First-principles data

| formula | space group | case | functional | remark | result | experimental value |
|---|---|---|---|---|---|---|
| Ce2Ru2Al | Cmce | - | r2SCAN | the magnetic order is undecided | largest atomic magnetic moment 0.17 μB; net magnetization 0.05 T; unsigned degree of spin polarisation at EF 2 %; energy of the lowest non-ferromagnetic order relative to the ferromagnetic state 1 meV per magnetic atom | - |
| NiO/NiO/Ag(100) under 2% compressive strain | - | - | VASP (PBE+U) | - | Φ 3.58 eV; ordering energy (ΔE_ord) 49.0 meV; W_sep 0.392 J m⁻² | - |
| (001)-oriented Hg5In2Te8 surface | P-4m2 | - | PBE | - | surface energy 0.01 J m⁻² | - |
| (10-1)-oriented LiBaPtGe surface | P2_1/m | - | PBE | - | vacuum work function 2.26 eV | - |
| Sr in a 400 nm thick Ga19In17N36 layer doped to 1 × 10¹⁷ cm⁻³ | - | - | HSE06 with charge correction, band edges from PBE+U corrected to HSE06 | - | defect energy level relative to the valence band maximum 0.7970 eV | - |
| RbMgInF6 | F-43m | - | r2SCAN | - | mass per unit volume 4.12 g/cm3; formation energy with respect to competing phases 26 meV per atom; E_coh 4.32 eV/atom | - |
| H\|Si1Ge2Si1\|CH3 at −2.8% strain with 16.5×10¹² holes per cm² | - | - | VASP (PBE, rigid bands) | - | energy-gap Stark shift -32 meV | - |
| KAcO2 | R-3m | - | r2SCAN | - | cell volume per atom 20.1 Å^3/atom | - |
| GaN: GaN with 1 C, 1 O and 1 H added, and 2 Ga and 1 N removed, structure ef134e | - | - | Our DFT code (PBEsol) | - | net change in energy since the start 0.12 eV | - |
| NV⁻ colour centre in diamond with one back-position Si atom, 0.5% carbon-13 and 2.5% silicon-29 | - | - | VASP (PBE) and PyCCE | - | nuclear-spin quantum memories per color center 0.166; Ramsey decay time 4.38 µs; T2 (Hahn echo) 1.92 ms | - |
| ZrGa2 | I41/amd | (112) surface | r2SCAN | - | surface energy 1.52 J m⁻² | - |
| KNb2Se4 | Pmm2 | - | r2SCAN | - | largest atomic magnetic moment 0.29 μB; net magnetization 0.04 T; unsigned degree of spin polarisation at EF 9 %; energy of the lowest non-ferromagnetic order relative to the ferromagnetic state 2 meV per magnetic atom | - |
| GaAl4Ge3Te4 | Pmn2_1 | - | r2SCAN+rVV10 | - | E_form -0.28 eV/atom | - |
| CsGaF4 | Pmmn | - | PBEsol | - | cell volume per atom 15.9 Å^3/atom | - |
| NbS2I2 | P-1 | - | HSE06 | - | calculated smallest direct band-gap energy Eg,dir 2.25 eV | - |
| Heusler Ni2MnGe | Fm-3m | - | PBE | - | E_form -0.20 eV/atom | - |
| (01-12)-oriented Ni2In2Ga surface | P-3m1 | ISPIN = 1 | r2SCAN | - | surface energy 1.17 J m⁻² | - |
| silicon grown at 850 °C under a hydrogen partial pressure of 10^−3.5 bar with aluminum and antimony concentrations of 10^16 and 10^18.1 cm⁻³ respectively | - | - | VASP (PBEsol with hybrid band edges) | - | decimal logarithm of the hole number density per cubic centimetre 3.112; acceptor binding energy 0.0327 eV; log10 dopant solubility [cm^-3] 18.78; dopant chemical potential relative to saturation -0.225 eV | - |
| Na2SnTe2 | Pnma | - | r2SCAN+rVV10 | - | mass per unit volume 4.26 g/cm3; formation energy with respect to competing phases 53 meV per atom; E_coh 2.87 eV/atom | - |
| Nb2MoGaN | Cmcm | - | r2SCAN | - | cell volume per atom 14.2 Å^3/atom | - |
| CF3/Ge(111) | - | - | Our DFT code (LDA) | counted from the hydrogen-terminated face | induced surface stress -2.49 N/m | - |
| (001)-oriented GeS2 surface | P4_2/nmc | - | band alignment in G0W0 (on r2SCAN's bands) | - | G₀W₀ ionisation potential (IP) 7.00 eV; depth of the G0W0 conduction band minimum below the vacuum level at the most stable surface 4.23 eV | - |
| (001)-oriented LaFe2Ge2 surface | I4/mmm | - | RPBE | - | adsorption energy of atomic carbon at the GGA-RPBE level 2.96 eV; adsorption energy of atomic oxygen at the GGA-RPBE level -0.74 eV; DFT-RPBE ΔΔE_ads(C − O) 3.70 eV | - |
| solute As in host Cu (T = 500 °C) | - | - | PBEsol barriers and modes in the five-frequency model | - | decimal logarithm of the solute diffusion coefficient in square centimetres per second -13.67 | - |
| EuOs2Si2 | I4/mmm | - | r2SCAN | - | cell volume per atom 17.4 Å^3/atom | - |
| defect chalcopyrite HgAl2Se4 | I-4 | - | HSE06 | - | calculated smallest direct band-gap energy Eg,dir 2.40 eV | - |
| BeWN2 | P6_3/mmc | - | r2SCAN | - | mass per unit volume 10.98 g/cm3; E_coh 6.06 eV/atom | - |
| VV⁰ in 3C-SiC with back Sn at (−2, −0.5, −1.25)% strain | - | - | r2SCAN energies of spin-polarised determinants | - | singlet–triplet gap (ES − ET) 0.16 eV | - |
| CsCl-type RuSi | Pm-3m | - | r2SCAN | - | calculated electronic band gap 0.00 eV | RuSi (P213): band gap = 0.26 eV (electrical transport) |
| Y2GeI2 | R-3m | - | rev-vdW-DF2 | - | mass per unit volume 5.21 g/cm3; formation energy with respect to competing phases -47 meV per atom | - |
| CaYPd6 | Pmma | pair: Ca Y | PET-MAD, in a cluster expansion on structures that the potential relaxed and DFT didn't | - | antisite fraction at 1000 K from an MLIP-based cluster expansion 50 %; energy of ordering from the cluster expansion of a machine-learned force field -1 meV per atom | - |
| cooperite (PtS) | - | (102) surface | r2SCAN+rVV10 | may be polar | surface energy 1.39 J m⁻² | - |